According to HSE12s, orthorhombic CsNa2Bi [Pmmn] has a calculated electronic band gap of 0.42 eV. At the r²SCAN level, rhombohedral Hg3ZnSe4 [R3m] ((11-20) plane strained biaxially by +2%, remaining dimensions unchanged) shows a softest optical mode frequency at q = 0 (negative if unstable) of 20.51 cm^-1. At the GFN1-xTB (tight binding) level, PbTe [P63/mmc] (+2.4% biaxial strain in the (11-20) plane) (remark: without LO-TO splitting) shows a highest optical phonon frequency at Γ of 159 cm^-1. Experimentally, unstrained PbTe (rocksalt, Fm-3m) has a highest zone-centre phonon of 25.81 cm⁻¹ (single crystal, 100 K, inelastic neutron scattering). At the LDA level, orthorhombic AlRh [Cmmm] shows a density of states within about 0.4 eV of the Fermi energy of 0.331 states/eV per atom. At the PBEsol+DMFT level, tetragonal Co2PdPt5 [I4/mmm] (+2.4% [001] uniaxial strain) shows a largest paramagnetic-state d-shell local moment at long times of 1.764 μB, an instantaneous d-shell moment (maximum over sites) of 1.978 μB and a mass enhancement factor of 3.832. At the HLE17 level, tetragonal PbCd4SeTe4 [I4/mmm] (lattice fixed to that of PbSn4SeTe4) shows a density of states within about 0.2 eV of the Fermi energy of 0.373 states/eV per atom. At the HSE06 level, orthorhombic TiRu2PtAl2 [Cmmm] (remark: without LO-TO splitting) shows a highest optical phonon frequency at Γ of 353 cm^-1. According to PBEsol, trigonal Ga2Al2P3Sb [P3m1] (remark: without LO-TO splitting) has a highest optical phonon frequency at Γ of 426 cm^-1.